Computed values

Q: What does rev-vdW-DF2 give for rhombohedral Mg₂Pb₃S₃Se₂ (R3̄m, rhombohedral) (+1% (101̄0) biaxial strain)?
A: The theoretical bandgap energy is 0.5 eV.

Q: What does r2SCAN+SOC give for W4Mo (Fmmm)?
A: The theoretical bandgap energy is 0.0 eV.

Q: What does HSE06 give for cubic Zn₄SeS₃ (P4̄3m, cubic)?
A: The theoretical bandgap energy is 3.0 eV.

Q: What does HSE06 give for tetragonal CsK₄CuO₂S (P4/mmm, tetragonal) (lattice parameters set to RbK₄CuO₂S values)?
A: The theoretical bandgap energy is 2.8 eV.

Task: estimate the DD-r2SCANH result for tetragonal YBiO₂I₂ (P4mm, tetragonal).
Answer: theoretical bandgap energy 3.2 eV

Q: What does GW (G₀W₀@r2SCAN) give for monoclinic ScSeF (C2/m, monoclinic) (+1.5% (001) biaxial strain)?
A: The theoretical bandgap energy is 3.4 eV.

Task: estimate the evGW@r2SCAN result for cubic VInF₃ (Pm3̄m, cubic) (-1% (111) biaxial strain).
Answer: theoretical bandgap energy 3.3 eV

Experiment gives unstrained ZnSe (F-43m) a band gap of 2.6 eV (0 K).
Q: What does LDA give for cubic zinc selenide (Fm3̄m, cubic) (+2% (001) biaxial strain)?
A: The theoretical bandgap energy is 0.0 eV.

Q: What does M05-2X give for tetragonal Ca₂SF₂ (I4/mmm, tetragonal)?
A: The theoretical bandgap energy is 7.0 eV.

Q: What does LAK give for orthorhombic CsBeBr₃ (Cmc2₁, orthorhombic) (remark: doubtful: it relaxed to a cell whose proportions differ from the given one's by over 8%)?
A: The theoretical bandgap energy is 5.4 eV.

Task: estimate the SG4 result for Sc7InN8 (P4/mmm).
Answer: theoretical bandgap energy 0.0 eV

In the lab, unstrained BiSeBr (Pnma) shows an optical gap of 1.5 eV (light polarised E parallel to c).
Q: What does r2SCAN+D3(BJ) give for BiSeBr (P21/m) (on the lattice of BiTeBr)?
A: The theoretical bandgap energy is 1.6 eV.

Task: estimate the rSCAN result for half-Heusler NbIrGe.
Answer: theoretical bandgap energy 0.8 eV

Task: estimate the HSE06 result for hexagonal CaAlPO (P6₃mc, hexagonal) (lattice parameters set to CaAlAsO values).
Answer: theoretical bandgap energy 3.2 eV

Experiment gives GaSb (P63mc) a band gap of 0.84 eV (nanostructure, monochromated valence EELS onset).
Q: What does HISS give for 2H-gallium antimonide?
A: The theoretical bandgap energy is 0.9 eV.

Task: estimate the HSE12 result for Rb2MgI2Cl2 (I4/mmm).
Answer: theoretical bandgap energy 4.7 eV